In₃Ga₃Al₂N₈ [Cm], -3% isotropic strain within the (100) plane
functional: DFT (PBE)
theoretical energy band gap: 0.67 eV

Ga₃SbS₄ [I4/mmm], -3% isotropic strain within the (001) plane
functional: DFT (PBE)
theoretical energy band gap: 0.00 eV

La₂CrO₆ [I4̄2m], -1% isotropic strain within the (001) plane
functional: DFT (PBE)
theoretical energy band gap: 2.32 eV
observed: unstrained La2CrO6 (C2/c): band gap = 2.39 eV (powder, diffuse reflectance absorption edge)

Lu₂O₃ [P3̄m1]
functional: PBEsol+D3
theoretical energy band gap: 3.85 eV
observed: Lu2O3 (Ia-3): band gap = 5.79 eV (optical spectra)

VWN₂ [Imm2], -3% uniaxial strain parallel to [100]
functional: DFT (r2SCAN)
theoretical energy band gap: 0.00 eV

Cd₂SSe [P4̄m2]
functional: DFT (PBE)
theoretical energy band gap: 0.81 eV

Cd₂ZnS₃ [Imm2]
functional: DFT (r2SCAN)
theoretical energy band gap: 1.77 eV

cubic perovskite PbZrO₃
functional: TPSS
theoretical energy band gap: 2.39 eV

Ga₂AlN₃ [P6₃mc], -3% isotropic strain within the (101̄0) plane
functional: PBE+D2
theoretical energy band gap: 2.74 eV
observed: Ga2AlN3 (alloy, P63mc): band gap = 4.09 eV (film, photoluminescence peak)

CdZnTe2 [P-4m2], -2.4% biaxial strain in the (110) plane
functional: PBE0@PBE
theoretical energy band gap: 2.39 eV

Cd₄Zn₂S₃Se₃ [P3m1], sheared by +1.5% between the [112̄0] and [0001] axes
functional: HSE06@PBE
theoretical energy band gap: 1.62 eV

Al₂PAs [Pmn2₁]
functional: DFT (PBEsol)
theoretical energy band gap: 1.57 eV

GeSi₃O₈ [P2/m], -1% isotropic strain within the (001) plane
functional: HSE06@PBE
theoretical energy band gap: 5.72 eV

BiSb [R3m]
functional: r2SCAN+SOC
theoretical energy band gap: 0.00 eV

CdSnHg₂Se₄ [Pmmm], -4.5% isotropic strain within the (001) plane
functional: DFT (r2SCAN)
theoretical energy band gap: 0.00 eV

MgZnO₂ [P3m1], P3m1-type order, 17% pairs of dissimilar atoms
functional: hybrid DFT (HSE06)
theoretical energy band gap: 3.05 eV
observed: Mg0.5Zn0.5O (alloy): band gap = 4.5 eV (film, metastable solid solution)

YNbO4 [P21], at 6 GPa
functional: hybrid DFT (HSE06)
theoretical energy band gap: 3.85 eV
observed: YNbO4 (monoclinic fergusonite, C2/c) at ambient pressure: band gap = 4.55 eV (powder, UV-vis diffuse reflectance)

YP [Fm3̄m]
functional: hybrid DFT (HSE06)
theoretical energy band gap: 0.00 eV
observed: band gap = 1.0 eV

WMo₃S₈ [Pmm2], +2% biaxial strain parallel to (010), zero out-of-plane strain
functional: PBE+D3(BJ)
theoretical energy band gap: 0.67 eV

Ga₃As₃H₂, 2D form, lattice parameters set to Ga₃P₃H₂ values
functional: HSE06@PBE
theoretical energy band gap: 1.87 eV

Pb₂ZrTiO₆ [Pmm2]
functional: RPBE
theoretical energy band gap: 2.34 eV

TiNiGe [Pnma], under 9 GPa
functional: DFT-LDA
theoretical energy band gap: 0.00 eV

BaSrHf₂O₆ [P4/mmm], +1% uniaxial strain parallel to [010]
functional: hybrid DFT (HSE06)
theoretical energy band gap: 5.15 eV

21R-SiC [R3m]
functional: hybrid DFT (HSE06)
theoretical energy band gap: 2.77 eV
observed: band gap = 2.86 eV (21R, exciton energy gap, at 4.2 or 6 K)